At the r²SCAN+D3(BJ) level, C20H10N4O2 (P-1) shows a unit-cell parameter a of 3.675 Å, a unit-cell parameter b of 6.613 Å, a c lattice constant of 14.73 Å, a D_calc of 1.586 g cm⁻³, a mean nearest-neighbour (NN) spacing of 1.169 Å and a distance from hydrogen to the closest atom in its first coordination shell of 1.027 Å.

At the HSE12s level, AsS2 (P-3m1) shows a calculated bandgap of 0.00 eV.

At the HSE06+D3 level, hexachlorobenzene (C6Cl6) shows a calculated minimum direct band gap of 4.646 eV.

At the SCAN+rVV10 level, Fe2CuAuO4 (P-6m2) (+1.2% biaxial strain in the (0001) plane) shows a DOS within ~0.2 eV of E_F of 0.382 states/eV per atom, a spin polarisation of the electronic states near the Fermi level of -66.87 %, a max. atomic spin moment m_s of 4.105 μ_B, an E_strain of 1.746 meV per atom and a mean biaxial stress (tension positive) of 2.698 GPa.

At the r2SCAN meta-GGA level, Cd2SiTe4 (I-42m) shows a bulk modulus B of 26 GPa.

At the AM05 level, GaInCu2O4 (P-6m2) shows a ΔH_f of -1.22 eV/atom.

According to r2SCAN meta-GGA, Pd4RhSc5 (P4/mmm) has a DOS within ~0.2 eV of E_F of 0.561 states/eV per atom.

According to PET-MAD-S 1.6 (machine-learned potential), Ga2AlIn3P3Sb3 (P31m) (P31m order with 67% unlike pairs) has a mean atomic volume of 27.3 Å³/atom.

According to PET-OMat-S+D3(BJ) (machine-learned potential), Zr2SnSe6 (P-31m) (remark: without LO-TO splitting) has a highest phonon wavenumber at q = 0 (without LO–TO splitting) of 247 1/cm.

According to HISS, Zr2TiCo3Cu6 (Fmmm) (-1.6% biaxial strain in the (001) plane) has a DOS within ~0.4 eV of E_F of 0.246 states/eV per atom.

At the SevenNet-l3i5 (machine-learned potential) level, PtRhCaSi2 (I-4m2) shows a lowest optical phonon frequency at Γ (imaginary shown as negative) of 102.6 1/cm.

According to PET-OMAD-S (machine-learned potential), In2Rh8TiHf5 (P2/m) (+2.4% biaxial strain in the (100) plane, other dimensions held) has an E_strain of 20.29 meV per atom and a mean biaxial stress (tension positive) of 7.655 GPa.

At the MACE-MPA-0 (machine-learned potential) level, Ca3Sr2BaO6 (C2) (remark: without LO-TO splitting) shows a highest phonon wavenumber at q = 0 (without LO–TO splitting) of 464 1/cm.

At the vdW-DF3-opt2 level, BaYCu2Ga2 (P-3m1) (+2.4% uniaxial strain along [1-100]) shows a calculated bandgap of 0.00 eV.

According to DFT (PBEsol), HgSnPbSe3 (P21/m) has a hole effective mass (harmonic mean over directions) of 0.412 m_0.

At the optB88-vdW level, Heusler Ru2TiSi (+1% uniaxial strain along [110]) shows a DOS within ~0.2 eV of E_F of 0.026 states/eV per atom, an E_strain of 1.275 meV per atom and an applied uniaxial stress (σ > 0 for tension) of 2.941 GPa.

At the HSE06 hybrid DFT level, AgCaSb (Pnma) (+1.5% biaxial strain in the (001) plane) shows a unit-cell parameter a of 7.842 Å, a unit-cell parameter b of 4.671 Å, a c lattice constant of 8.390 Å, a D_calc of 5.829 g cm⁻³, a mean nearest-neighbour (NN) spacing of 2.974 Å and a distance from antimony to the closest atom in its first coordination shell of 2.858 Å. In the lab, AgCaSb (Pnma) shows a = 7.71, b = 4.598, c = 8.38 Å (powder XRD, on the paper's own axes).

At the r2SCAN meta-GGA level, cubic SnNb3 (+0.8% uniaxial strain along [001]) shows a DOS within ~0.2 eV of E_F of 1.301 states/eV per atom, an E_strain of -0.801 meV per atom and an applied uniaxial stress (σ > 0 for tension) of 0.053 GPa.

According to AFQMC, SiH3Cl (Cmc21) has a cohesive energy of the solid of 3.025 eV/atom.

At the r²SCAN+D3(BJ) level, SeOCl2 (Pca21) shows a calculated minimum direct band gap of 3.527 eV.

At the r2SCAN meta-GGA level, ZnCo4Fe (C2/m) shows a DOS within ~0.2 eV of E_F of 0.550 states/eV per atom, a spin polarisation of the electronic states near the Fermi level of -45.72 % and a max. atomic spin moment m_s of 2.822 μ_B.

At the r2SCAN meta-GGA level, ScYCTe (P63mc) (on the lattice of YScCSe) shows a mean nearest-neighbour (NN) spacing of 2.512 Å and an average Te-site bond length (6 nearest neighbors) of 2.904 Å.

At the vdW-DF-C09 level, Sn2InAu3 (P4mm) shows a DOS within ~0.2 eV of E_F of 0.453 states/eV per atom.

According to DFT (PBEsol), InGa2BP4 (P1) has a mean atomic volume of 19.0 Å³/atom.